Calculated properties

When a neutral Hf-on-Zr antisite in Hf2Zr2C3N (R-3m) (32-atom cell) is calculated with PBEsol, the density of states within about 0.4 eV of the Fermi level is 0.167 states/eV per atom.
When a (11$\bar{2}$0)-oriented surface of ordered ZnS$_{0.5}$Se$_{0.5}$ (R3m) (5.8 Å thick layer) is calculated with LDA, the electron affinity is 3.79 eV.
When a (0001)-oriented surface of InLuO$_{3}$ (R$\bar{3}$) (9.8 Å thick layer) is calculated with r²SCAN, the electron affinity is 1.31 eV.
We ran PBEsol on a (010)-oriented surface of ordered SnS$_{0.5}$Te$_{0.5}$ (Cm) (8.5 Å thick layer) and found that its electron affinity is 3.89 eV.
When a (111) film of Ni3Ga (about 8 Å thick, with Si for the outermost Ga) is calculated with PBEsol, the work function is 4.95 eV.
We ran r2SCAN+D3(BJ) on 1T-TaS$_{2}$ and found that its density of states within about 0.2 eV of the Fermi level is 0.504 states/eV per atom and its mean Fermi velocity is 5.324 10⁵ m/s.
When FeB-type TiSi is calculated with optB88-vdW, the density of states within about 0.4 eV of the Fermi level is 0.433 states/eV per atom.
We ran PBE on a (100)-oriented surface of ordered Si$_{1.5}$Ge$_{0.5}$C (C2) (10.2 Å thick layer) and found that its calculated band gap is 0.21 eV.
We ran SevenNet-l3i5 (machine-learned potential) on Mo$_{5}$W$_{2}$ (C2/m) and found that its bulk modulus is 282 GPa.
When NiAsSe (P2$_{1}$3) is calculated with PBE, the volume is 16.9 Å³ per atom. In experiments on NiAsSe (P213), the volume is 16.66 Å³/atom (diffraction).
When ordered Cd$_{0.4}$Zn$_{0.6}$S$_{0.6}$Te$_{0.4}$ (R3m) is calculated with Stillinger-Weber (force field), the lowest optical phonon at the zone centre (negative if imaginary) is 41.19 cm⁻¹.
When WSSe (P$\bar{3}$m1) is calculated with HSE06@PBE, the calculated band gap is 1.16 eV. Experimentally, WSSe (P3m1) has an optical gap of 1.89 eV (film, 1 layer, 4 K, reflectance contrast and photoluminescence).